{"formula": "NiHg4", "sg": "Im-3m", "xc": "r2SCAN", "remark": "metallic, and in good metals electrons carry most of the heat", "B/G": 2.01, "compressional wave velocity [km/s]": 2.98, "transverse acoustic velocity [km/s]": 1.63, "mean sound speed [km/s]": 1.82, "Debye temp. [K]": 192, "minimum lattice thermal conductivity [W/m·K]": 0.44}
{"formula": "Tm5Ir2", "sg": "C2/c", "xc": "r2SCAN", "remark": "metallic, and in good metals electrons carry most of the heat", "B/G": 2.91, "compressional wave velocity [km/s]": 3.13, "transverse acoustic velocity [km/s]": 1.52, "mean sound speed [km/s]": 1.70, "Debye temp. [K]": 174, "minimum lattice thermal conductivity [W/m·K]": 0.40}
{"formula": "Nb2BS MAX phase", "xc": "r2SCAN", "remark": "metallic, and in good metals electrons carry most of the heat", "B/G": 1.52, "compressional wave velocity [km/s]": 7.33, "transverse acoustic velocity [km/s]": 4.34, "mean sound speed [km/s]": 4.80, "Debye temp. [K]": 590, "minimum lattice thermal conductivity [W/m·K]": 1.5}
{"formula": "Nb6PtAg", "sg": "Pm-3", "xc": "r2SCAN", "remark": "metallic, and in good metals electrons carry most of the heat", "B/G": 2.50, "compressional wave velocity [km/s]": 5.43, "transverse acoustic velocity [km/s]": 2.77, "mean sound speed [km/s]": 3.11, "Debye temp. [K]": 356, "minimum lattice thermal conductivity [W/m·K]": 0.90}
{"formula": "C22H16N2O2", "sg": "P-1", "xc": "r2SCAN+rVV10", "B/G": 2.24, "compressional wave velocity [km/s]": 4.25, "transverse acoustic velocity [km/s]": 2.25, "mean sound speed [km/s]": 2.52, "Debye temp. [K]": 364, "minimum lattice thermal conductivity [W/m·K]": 1.1}
{"formula": "InTe", "sg": "R3m", "xc": "r2SCAN+rVV10", "B/G": 1.70, "compressional wave velocity [km/s]": 2.69, "transverse acoustic velocity [km/s]": 1.55, "mean sound speed [km/s]": 1.72, "Debye temp. [K]": 155, "minimum lattice thermal conductivity [W/m·K]": 0.30, "experimental value": "InTe (I4/mcm): Debye temperature 169 K (single crystal, calorimetric, T^3 term of the specific heat)"}
{"formula": "BaOs4Sb12 skutterudite", "xc": "r2SCAN", "remark": "metallic, and in good metals electrons carry most of the heat", "B/G": 1.84, "compressional wave velocity [km/s]": 4.42, "transverse acoustic velocity [km/s]": 2.48, "mean sound speed [km/s]": 2.76, "Debye temp. [K]": 283, "minimum lattice thermal conductivity [W/m·K]": 0.62}
{"formula": "BaPr2In2O7", "sg": "P4_2/mnm", "xc": "r2SCAN", "B/G": 2.34, "compressional wave velocity [km/s]": 5.59, "transverse acoustic velocity [km/s]": 2.92, "mean sound speed [km/s]": 3.26, "Debye temp. [K]": 393, "minimum lattice thermal conductivity [W/m·K]": 1.0}
{"formula": "HfZrTiZn", "sg": "P4mm", "xc": "r2SCAN", "remark": "metallic, and in good metals electrons carry most of the heat", "B/G": 2.02, "compressional wave velocity [km/s]": 4.64, "transverse acoustic velocity [km/s]": 2.53, "mean sound speed [km/s]": 2.83, "Debye temp. [K]": 314, "minimum lattice thermal conductivity [W/m·K]": 0.75}
{"formula": "FeCoGa2", "sg": "I4/mmm", "xc": "r2SCAN", "remark": "metallic, and in good metals electrons carry most of the heat", "B/G": 2.07, "compressional wave velocity [km/s]": 5.43, "transverse acoustic velocity [km/s]": 2.95, "mean sound speed [km/s]": 3.29, "Debye temp. [K]": 426, "minimum lattice thermal conductivity [W/m·K]": 1.2}
{"formula": "MnGa4O8", "sg": "C2/m", "xc": "r2SCAN+U", "B/G": 2.10, "compressional wave velocity [km/s]": 7.09, "transverse acoustic velocity [km/s]": 3.83, "mean sound speed [km/s]": 4.27, "Debye temp. [K]": 574, "minimum lattice thermal conductivity [W/m·K]": 1.7}
{"formula": "SC16 GaAs", "sg": "Pa-3", "xc": "r2SCAN", "B/G": 1.32, "compressional wave velocity [km/s]": 4.91, "transverse acoustic velocity [km/s]": 3.01, "mean sound speed [km/s]": 3.32, "Debye temp. [K]": 358, "minimum lattice thermal conductivity [W/m·K]": 0.80, "experimental value": "GaAs (F-43m): longitudinal speed of sound 5.24 km/s, transverse speed of sound 3.35 km/s (single crystal, 300 K, piezoelectrically active shear mode), Debye temperature 360 K (effective value at 300 K)"}